AlP (space group Cmc21, orthorhombic) by DFT-PBEsol -> Debye characteristic temperature from elastic data 526.5 K; vs experimental value: AlP (F-43m): Debye temperature = 687 K (300 K)
SrAu4In (space group F-43m, cubic) by DFT-PBEsol (remark: without LO-TO splitting) -> highest optical phonon frequency at Γ 192 1/cm
YMoO3 (space group Pnma, orthorhombic), +2.4% uniaxial strain along [001], other dimensions held by DFT-r2SCAN (remark: not the ground state) -> magnetic moment 0.60 Bohr magnetons per atom
CsLi2BiBr6 (space group R-3, rhombohedral), +0.5% biaxial strain in the (10-10) plane by PBEsol+D3(BJ) -> calculated min. direct gap 3.373 eV
Li2ZnCl2Br2 (space group Cmmm, orthorhombic) by PET-MAD-S 1.6 (machine-learned potential) -> compression modulus 27 GPa
Tl2BaSn2Te4 (space group C2/m) by DFT-r2SCAN -> atomic volume 37.1 Å³/atom
Ba4O3 (space group P-43m, cubic), +1.2% biaxial strain in the (111) plane by DFT (LDA) -> atomic volume 29.9 Å³/atom
ZnIn2SnP4 (space group I-42m) by SOGGA11 -> electron band mass 0.05 mₑ
AlPS2Te2 (space group P1) by QSGW -> calculated electronic band gap 2.20 eV
ZrSi2C3 (space group Imm2, orthorhombic) by DFT-PBEsol -> calculated electronic band gap 0.29 eV
TiO3 (space group R-3m, rhombohedral) by DFT-r2SCAN -> atomic volume 14.1 Å³/atom
SrO4 (space group C2/c, monoclinic) by DFT-HSE06 -> atomic volume 12.8 Å³/atom
CsTaN2 (space group I-42d, tetragonal) by DD-r2SCANH -> calculated electronic band gap 3.49 eV; vs experimental value: CsTaN2 (Fd-3m): band gap = 2.2 eV (powder, diffuse reflectance)
chalcopyrite ZnSiP2 (space group I-42d), +1% biaxial strain in the (001) plane by SOGGA11 -> atomic volume 19.1 Å³/atom
Ag2CuAl (space group Pmmm, orthorhombic) by AM05 -> DOS within ~0.2 eV of E_F 0.276 states/eV per atom, average v_F 11.09 10⁵ m/s
Cs3Au3P2 (space group R-3m, rhombohedral), +0.75% uniaxial strain along [11-20] by DFT-r2SCAN -> atomic volume 32.7 Å³/atom